Computed values

| Crystal | Space group | System | Functional | Remark | Result | measured |
|---|---|---|---|---|---|---|
| YLaBr6 | P-6 | - | MACE-MPA-0 (machine-learned potential) | doubtful: it relaxed to a cell whose proportions differ from the given one's by over 8% | atomic volume 33.3 Å3/atom | - |
| wurtzite CdTe | P63mc | - | PBE | - | ρ 5.492 g/cm3; mean distance to the closest neighbouring atom 2.866 Å; length of lattice vector a 4.676 Å; cell parameter along the c axis 7.665 Å; average distance from Cd to its 4 nearest neighbors 2.867 Å | density = 5.9 g/cm³ (wurtzite, 300 K), a = 4.57, c = 7.47 Å (wurtzite, 298 K) |
| CuPt-ordered GaAlAs2 | R3m | - | LDA | - | calculated electronic band gap 0.48 eV | - |
| Nb2LiNaO6 | R3 | - | MACE-MPA-0+D3(BJ) (machine-learned potential) | - | ΔE_f -2.63 eV/atom | - |
| PbSn | P4/mmm | (1,1) superlattice | LDA | - | polarization-averaged intraband plasma energy 8.850 eV; intraband plasma energy for polarisation parallel to the basal plane 9.065 eV; c-axis Drude plasma frequency 8.404 eV; mean ρ_0 × λ over crystal directions 8.342 10⁻¹⁶ Ω m²; in-plane ρλ product 8.029 10⁻¹⁶ Ω m²; ρλ along the c-axis 9.047 10⁻¹⁶ Ω m² | - |
| PtCoGeSi | P4mm | - | SCAN | - | atomic volume 13.3 Å3/atom | - |
| AlSbO3 | Pm-3m | - | r2SCAN | - | hole effective mass m_h* harmonically averaged over directions 0.309 m_0 | - |
| ordered Al0.5Ga0.5P | P-4m2 | (2,2) superlattice | PBEsol+D3(BJ) | - | atomic volume 20.1 Å3/atom | - |
| stannite Cu2MnSnS4 | I-42m | - | PBE | - | magnetic moment per atom 0.61 μB per atom | saturation moment per atom = 0.5875 μB (in a saturating field, 1.4 K, vibrating-sample magnetometry) |
| ordered In0.5Ga0.5Se | - | 2D form, bilayer, parallel stacking, Se over In | PBEsol+D3(BJ) | doubtful | electron affinity χ 4.63 eV | - |
| InS | - | 2D form, bilayer, 180° twist, S on top of S | PBE+D3 | - | calculated electronic band gap 1.52 eV | - |
| Ca3Pb | Pm-3m | - | PBEsol | - | ΔE_f -0.42 eV/atom | - |
| MoS2 | - | 2D form | LDA | doubtful: it includes the strain energy of another functional's geometry | ΔE_f -1.05 eV/atom | - |
| VTe2 | - | 2D form | rev-vdW-DF2 | doubtful: the gap is so narrow that the bands may be crossed or inverted | calculated electronic band gap 0.12 eV | - |
| BiSbSTe2 | - | sheet, two layers, parallel, Te over Sb | r²SCAN+rVV10 | - | calculated direct band gap 0.767 eV | - |
| CsSnBrICl | P4/mmm | 1 + 1 superlattice | PBEsol | - | ρ 4.114 g/cm3; mean distance to the closest neighbouring atom 3.105 Å; length of lattice vector a 5.884 Å; cell parameter along the c axis 11.51 Å; average distance from I to its 2 nearest neighbors 2.942 Å; average distance from Cl to its 2 nearest neighbors 2.942 Å | - |
| CdZnC2O6 | R-3 | (1,1) superlattice | HSE06@PBE | - | calculated electronic band gap 5.28 eV | - |
| Co2Cu2AlIn | P3m1 | 1 + 1 superlattice | SevenNet-0 (machine-learned potential) | - | atomic volume 13.9 Å3/atom | - |
| Ni6MoSn | P2_1/m | (2,2) superlattice | PBEsol | - | atomic volume 11.9 Å3/atom | - |
| Sn2Si2CGe3 | Pmm2 | - | PBEsol | - | atomic volume 21.1 Å3/atom | - |
| Mn2Cd2AsPI2 | P3m1 | 1 + 1 superlattice | PBEsol | - | calculated electronic band gap 0.00 eV | - |
| BiAlGaSb | P3m1 | (3,3) superlattice | PET-OMat-S (machine-learned potential) | - | atomic volume 31.9 Å3/atom | - |
| Mg2RbAgF6 | P4/mmm | 1 + 1 superlattice | PBEsol | doubtful: it includes the strain energy of another functional's geometry | ΔE_f -2.99 eV/atom | - |
| ReScSr2O6 | Fm-3m | - | PBEsol | - | atomic volume 12.7 Å3/atom | - |
| VMoSSeTe2 | P3m1 | 1 + 1 superlattice | PBE+D3(BJ) | - | atomic volume 20.8 Å3/atom | - |
| Tl2O | - | 2D form, parallel-stacked bilayer, Tl on top of Tl | PBEsol | - | E_vac − E_VBM 4.65 eV | - |
| AlIn3As2P2 | Cm | (4,4) superlattice | revPBE | - | atomic volume 27.3 Å3/atom | - |
| GaAlInN3 | Pmm2 | (2,2) superlattice | PET-MAD-S 1.6 (machine-learned potential) | - | atomic volume 12.3 Å3/atom | - |
| WSe2 | - | 2D form, untwisted bilayer, Se facing a hollow of the other layer | LDA | doubtful | electron affinity χ 3.86 eV | - |
| RuCr2NbC2 | P4mm | - | PBE | - | ΔE_f 0.03 eV/atom | - |
| MoTa2 | Fmmm | - | SevenNet-0 (machine-learned potential) | - | atomic volume 17.4 Å3/atom | - |
| ordered InSb0.5As0.5 | P3m1 | (3,3) superlattice | PBE | - | atomic volume 33.0 Å3/atom | - |